Task: estimate the LDA result for a Si-for-In substitution (Si_In) (site 5 of 5) in In5AlAs6 (indium aluminum arsenide) (Pm) (on 1 of 10 sublattice sites).
Answer: computed occupied-unoccupied gap 0.000 eV

Q: What does LDA give for a (010)-oriented surface of SnGe5 (tin germanide) (P21/m) (film thickness: 8.2 Å, termination: H)?
A: The ionization potential is 4.54 eV.

Task: estimate the r²SCAN result for a (10-11)-oriented surface of Fe3AlGe (iron aluminum germanide) (R-3m) (8.4 Å thick film).
Answer: mean density of states in a window of roughly ±0.2 eV centred on EF 0.604 states/eV per atom, spin polarisation in the vicinity of the Fermi level -24.49 % and largest local magnetic moment (spin contribution) 2.732 μ_B

Q: What does r2SCAN+D3(BJ) give for a (001)-oriented surface of Ba2Si (barium silicide) (Pnma) (5.0 Å thick film)?
A: The electron affinity is 1.75 eV.

Task: estimate the optPBE-vdW result for a neutral Ti vacancy (site 2 of 2) in Ti4C2AsP (P-6m2) (32-atom cell, from the pure elements) (remark: doubtful: it includes the strain energy of another functional's geometry).
Answer: E_f 4.42 eV

Q: What does r²SCAN give for a Re-for-Ge substitution (Re_Ge) (site 2 of 3) in IrGe4 (iridium germanide) (P3121) (on 1 of 24 sublattice sites)?
A: The substitutional energy is 2.30 eV.

Task: estimate the PBEsol result for a Sb-for-Se substitution (Sb_Se) (next to 3 W) in MoWS2Se2 (P3m1) (x_Sb = 12.5%) (remark: doubtful: the moment doesn't fit the electron count, so bands are partly filled on this k-mesh).
Answer: cell spin magnetic moment 0.844 μ_B and largest local magnetic moment (spin contribution) 0.084 μ_B

Task: estimate the HSE06 result for Al5NP4 (I-4).
Answer: heat of formation -0.80 eV per atom

Q: What does evGW0@r2SCAN give for Au substituting for Ta in M'-YTaO4 (P2/c) (1 in 4)?
A: The computed widest band gap in the vicinity of the Fermi level is 4.092 eV and the computed occupied-unoccupied gap is 4.092 eV.
When undoped YTaO4 (P2/c) is measured, the band gap is 5.1 eV (powder, absorption edge and luminescence excitation).

Q: What does MS-B86bl give for a Sn-for-Ni substitution (Sn_Ni) in CrB-type NiB (on 1 of 12 sublattice sites) (remark: doubtful: it includes the strain energy of another functional's geometry)?
A: The substitutional energy is 5.10 eV.

Task: estimate the LDA result for a (100)-oriented surface of Ba2CaS3 (barium calcium sulfide) (Immm) (8.6 Å thick film).
Answer: electron affinity 1.46 eV

Task: estimate the SCAN+rVV10 result for a (11-20)-oriented surface of Zn2HgS2Se (P3m1) (6.0 Å thick film).
Answer: electron affinity 4.16 eV

Q: What does BEEF-vdW give for a Te-for-S substitution (Te_S) (site 1 of 4) in 6R-TaS2 (on 1 of 16 sublattice sites) (remark: doubtful: the cells may differ in a second way, such as a distortion that only some of them made, so their differences needn't come from the stated change)?
A: The substitutional energy is 1.25 eV.

Q: What does BEEF-vdW give for LaTa2Fe3 intermetallic (P4/mmm)?
A: The mean density of states in a window of roughly ±0.2 eV centred on EF is 0.813 states/eV per atom.

Task: estimate the HSE06+D3(BJ) result for BSeS (P-1).
Answer: computed widest band gap in the vicinity of the Fermi level 2.610 eV and computed occupied-unoccupied gap 2.610 eV

Q: What does r²SCAN give for a (110) film of TaAuAg (about 8 Å thick, with Mg for the outermost Ag)?
A: The mean density of states in a window of roughly ±0.2 eV centred on EF is 0.446 states/eV per atom.

Q: What does HSE06 give for a (100)-oriented surface of MgCuZn2Se4 (magnesium copper zinc selenide) (I-42m) (8.4 Å thick film)?
A: The mean density of states in a window of roughly ±0.2 eV centred on EF is 0.170 states/eV per atom.

Task: estimate the PBEsol result for CoFeSc4Si2Ge2 (Cm).
Answer: cell volume per atom 16.1 Å³ per atom

Task: estimate the HISS+SOC result for a 2D sheet of AsNbO4 (P-1) (1L).
Answer: computed band-gap energy 4.97 eV

Q: What does r²SCAN give for Li substituting for Si (site 2 of 2) in kyanite (Al2SiO5) (P-1) (1 in 8) (remark: doubtful: the cell isn't fully relaxed)?
A: The cell spin magnetic moment is 3 μ_B and the largest local magnetic moment (spin contribution) is 0.720 μ_B.

Task: estimate the HSE06 result for a (100)-oriented surface of CaZn2GaSi (calcium zinc gallium silicide) (I-4m2) (4.0 Å thick film).
Answer: workfunction 4.26 eV

Q: What does r²SCAN give for a neutral P vacancy (site 2 of 4) in GaAlB2P4 (Pm) (64-atom cell)?
A: The cell spin magnetic moment is 1 μ_B and the largest local magnetic moment (spin contribution) is 0.170 μ_B.

Task: estimate the PBEsol+DMFT result for Mn2IrSi (F-43m).
Answer: largest long-lived d-shell local moment in the paramagnetic state 2.954 μ_B and largest unscreened (instantaneous) d-shell local moment 3.229 μ_B

Q: What does LDA give for a (110)-oriented surface of ferroelectric orthorhombic HfO2 (10.9 Å thick film)?
A: The electron affinity is 2.05 eV.
As measured, HfO2 (phase not stated) has an electron affinity of 2.7 eV.

Task: estimate the r²SCAN result for a (10-10)-oriented surface of Ta2Ni3Zn intermetallic (P63/mmc) (8.4 Å thick film).
Answer: mean density of states in a window of roughly ±0.2 eV centred on EF 1.049 states/eV per atom

Task: estimate the PBEsol+DMFT result for a (110)-oriented surface of MoMnIrSi (molybdenum manganese iridium silicide) (F-43m) (8.4 Å thick film).
Answer: largest long-lived d-shell local moment in the paramagnetic state 3.420 μ_B and largest unscreened (instantaneous) d-shell local moment 3.615 μ_B

Q: What does revTPSS give for Ti3SnO8 (titanium tin oxide) (Immm) (remark: doubtful: it includes the strain energy of another functional's geometry)?
A: The mixing enthalpy with respect to P42/mnm SnO2 and P42/mnm TiO2 is 26.02 meV/atom.

Q: What does optB88-vdW give for a neutral Y-on-Rh antisite (Y_Rh) (site 2 of 3) in Y4Rh3Bi8 intermetallic (P-4m2) (periodic cell with 30 atoms)?
A: The mean density of states in a window of roughly ±0.4 eV centred on EF is 0.634 states/eV per atom.

Q: What does PBEsol+SOC give for double perovskite PtCoLa2O6?
A: The total magnetic moment per atom is 0.30 μ_B/atom.

Task: estimate the HSE06 result for orthorhombic InGdO3.
Answer: largest local magnetic moment (spin contribution) 6.926 μ_B

Q: What does optPBE-vdW give for the (110) surface of BiTeS (C2/m) (4.1 Å film)?
A: The ionization potential is 4.28 eV.

Q: What does HSE06 give for the (100) surface of Sr3Al2Sn2 (Immm) (4.5 Å film)?
A: The computed band-gap energy is 0.00 eV.